Crystal	Space group	System	expt.	Functional	Remark	Result
Hf2Zr2S3Se5	P1	neutral S vacancy (site 2 of 3), 48-atom cell	-	r2SCAN+rVV10	doubtful: the moment doesn't fit the electron count, so bands are partly filled on this k-mesh	theoretical widest gap in the density of states around EF 0.385 eV; theoretical energy separation between the highest filled and lowest empty states 0.000 eV
Ga5AlN6	Pmm2	Hg_Ga center (site 1 of 3), 1 out of 20	-	SOGGA11	doubtful: the moment doesn't fit the electron count, so bands are partly filled on this k-mesh	theoretical widest gap in the density of states around EF 1.688 eV; theoretical energy separation between the highest filled and lowest empty states 0.000 eV
reidite (ZrSiO4)	I41/a	-	ZrSiO4 (I41/amd): band gap 7.1 eV (estimate from synchrotron-excited luminescence spectra)	HSE06	-	theoretical widest gap in the density of states around EF 6.000 eV; theoretical energy separation between the highest filled and lowest empty states 6.000 eV
BaScAsO5	C2/c	neutral v_Ba center, periodic cell with 32 atoms	-	N12	-	theoretical widest gap in the density of states around EF 3.049 eV; theoretical energy separation between the highest filled and lowest empty states 0.728 eV
NiGaAlO4	Imma	neutral Ga_Ni center, periodic cell with 28 atoms	-	r2SCAN-L	not the ground state; doubtful: the moment doesn't fit the electron count, so bands are partly filled on this k-mesh	theoretical widest gap in the density of states around EF 1.111 eV; theoretical energy separation between the highest filled and lowest empty states 0.000 eV
Hf2WIrO8	Cmmm	neutral v_Hf center, periodic cell with 24 atoms	-	BLYP	-	theoretical widest gap in the density of states around EF 0.434 eV; theoretical energy separation between the highest filled and lowest empty states 0.000 eV
Mg2Zn5S7	R3m	Li substituting for Zn (site 5 of 5), 1 in 15	-	SOGGA	-	theoretical widest gap in the density of states around EF 2.138 eV; theoretical energy separation between the highest filled and lowest empty states 0.000 eV
chalcopyrite ZnGeAs2	I-42d	-	band gap 1.15 eV (chalcopyrite, 300 K)	TASK	-	theoretical widest gap in the density of states around EF 1.092 eV; theoretical energy separation between the highest filled and lowest empty states 1.092 eV
Be2Cl3I	Cm	-	-	HISS	-	theoretical widest gap in the density of states around EF 6.998 eV; theoretical energy separation between the highest filled and lowest empty states 6.998 eV
InGaN2	Pc	-	In0.5Ga0.5N (alloy, wurtzite, P63mc): band gap 1.75 eV (film, 295 K, optical absorption)	HSE06	-	theoretical widest gap in the density of states around EF 1.656 eV; theoretical energy separation between the highest filled and lowest empty states 1.656 eV
Tl2CO3	C2/m	neutral Tl vacancy (4-fold site), 36-atom cell	-	mTASK	-	theoretical widest gap in the density of states around EF 4.745 eV; theoretical energy separation between the highest filled and lowest empty states 0.157 eV
cubic CsVF3	-	neutral Va_Cs center, periodic cell with 40 atoms	-	LDA	-	theoretical widest gap in the density of states around EF 1.132 eV; theoretical energy separation between the highest filled and lowest empty states 0.000 eV
Pb2SnSe2Te	P3m1	neutral v_Se center (next to 3 Pb and 3 Sn), periodic cell with 24 atoms	-	HSE06	-	theoretical widest gap in the density of states around EF 0.312 eV; theoretical energy separation between the highest filled and lowest empty states 0.312 eV
AgAlO2	P63/mmc	As substituting for Ag, 1 in 8	undoped AgAlO2 (orthorhombic β, Pna21): band gap 2.95 eV	HSE06	-	theoretical widest gap in the density of states around EF 1.050 eV; theoretical energy separation between the highest filled and lowest empty states 0.000 eV
Co3Se4O10Cl2	C2/m	Cu_Co center (site 2 of 2), 1 out of 6	-	CAM-B3LYP	doubtful	theoretical widest gap in the density of states around EF 6.196 eV
MgGeNb2O8	Cm	Sn_Nb center (site 2 of 2), 1 out of 8	-	HSE06	doubtful	theoretical widest gap in the density of states around EF 2.495 eV